{"formula": "hexagonal Lu2InC", "sg": "P63/mmc", "xc": "r2SCAN meta-GGA", "root-mean-square Fermi speed ⟨v_F²⟩^(1/2) [10⁵ m/s]": 5.25, "plasma frequency for light polarized along a [eV]": 4.52, "plasma frequency ω_p along b [eV]": 4.52, "plasma frequency for light polarized along c [eV]": 0.56}
{"formula": "Ag2HgSiSe4", "sg": "Pmn21", "case": "(010) surface", "xc": "r2SCAN meta-GGA", "surface energy per unit area [J/m2]": 0.15}
{"formula": "tetragonal sodium metatantalate", "xc": "r²SCAN+rVV10", "formation energy from the elements [eV per atom]": -2.94, "expt.": "NaTaO3 (orthorhombic perovskite, Pnma): formation enthalpy -1378 kJ/mol, or -2.856 eV/atom (powder, 298 K, oxide melt solution calorimetry with thermochemical cycle)"}
{"formula": "rhombohedral MgHfBr6", "sg": "R3", "xc": "r²SCAN+U", "shear modulus of elasticity [GPa]": 6, "E-modulus [GPa]": 16}
{"formula": "spinel manganese thiochromite", "sg": "Fd-3m", "xc": "r2SCAN meta-GGA", "atomic volume [Å³ per atom]": 18.4, "expt.": "volume 18.45 Å³/atom (diffraction)"}
{"formula": "orthorhombic Ca5Al2Bi6(130) surface", "sg": "Pbam", "xc": "r²SCAN+rVV10", "surface energy per unit area [J/m2]": 0.64}
{"formula": "trigonal Ti2Mn4Al3", "sg": "P-3m1", "xc": "r2SCAN meta-GGA", "density [g/cm³]": 5.15, "E_compound − E_competing phases [meV atom⁻¹]": 23, "cohesive energy per atom [eV per atom]": 3.99, "total DOS at the Fermi energy [per eV per atom]": 0.46}
{"formula": "monoclinic LiLuW2O8", "sg": "P2/c", "xc": "r²SCAN+rVV10", "formation energy from the elements [eV per atom]": -2.77}